Crystal, Symmetry, System, Functional, Result, experiment
barium palladium phosphide (BaPd₂P₄), I4/mmm, compare: mixture, DFT (PBEsol), GGA-PBEsol atomic volume 19.44 Å³ per atom; E_form at the PBEsol level -0.742 eV/atom, -
ScMnSi2, Pbam, compare: mixture, DFT (PBEsol), GGA-PBEsol atomic volume 13.98 Å³ per atom; E_form at the PBEsol level -0.726 eV/atom; largest magnetic moment on any atom in GGA-PBEsol 1.17 μB, -
ScHf intermetallic, P6̄m2, compare: elements, DFT (PBEsol), GGA-PBEsol atomic volume 22.23 Å³ per atom; E_form at the PBEsol level 0.013 eV/atom; largest magnetic moment on any atom in GGA-PBEsol 0.00 μB, -
NiAs-type PdTe, -, compare: mixture, DFT (PBEsol), GGA-PBEsol atomic volume 21.02 Å³ per atom; E_form at the PBEsol level -0.379 eV/atom, "volume 21.17 Å³/atom (diffraction), formation enthalpy -39 kJ/mol, or -0.2 eV/atom (298 K)"
SrNi5As3, Cmcm, compare: elements, DFT (PBEsol), GGA-PBEsol atomic volume 14.65 Å³ per atom; E_form at the PBEsol level -0.560 eV/atom, -
MnP-type PdGe, -, compare: elements, DFT (PBEsol), GGA-PBEsol atomic volume 15.82 Å³ per atom; E_form at the PBEsol level -0.514 eV/atom, volume 15.75 Å³/atom (diffraction)
Zr6CoAs2, P-62m, compare: mixture, DFT (PBEsol), GGA-PBEsol atomic volume 18.74 Å³ per atom; E_form at the PBEsol level -0.795 eV/atom, -
scandium rhodium silicide (Sc₃RhSi₃), Pnma, compare: mixture, DFT (PBEsol), GGA-PBEsol atomic volume 16.71 Å³ per atom; E_form at the PBEsol level -1.030 eV/atom; largest magnetic moment on any atom in GGA-PBEsol 0.00 μB, -
Ti₂Ta₄Al₇ intermetallic, R3̄m, compare: mixture, DFT (PBEsol), GGA-PBEsol atomic volume 16.01 Å³ per atom; E_form at the PBEsol level -0.286 eV/atom; largest magnetic moment on any atom in GGA-PBEsol 0.00 μB, -
magnesium platinum silicide (MgPtSi), Pnma, compare: mixture, DFT (PBEsol), GGA-PBEsol atomic volume 15.89 Å³ per atom; E_form at the PBEsol level -0.756 eV/atom, -
cobalt germanide (CoGe₂), Cmce, compare: mixture, DFT (PBEsol), GGA-PBEsol atomic volume 14.01 Å³ per atom; E_form at the PBEsol level -0.236 eV/atom, -
RuVTe3, P21/m, compare: mixture, DFT (PBEsol), GGA-PBEsol atomic volume 24.52 Å³ per atom; E_form at the PBEsol level -0.195 eV/atom; largest magnetic moment on any atom in GGA-PBEsol 0.00 μB, -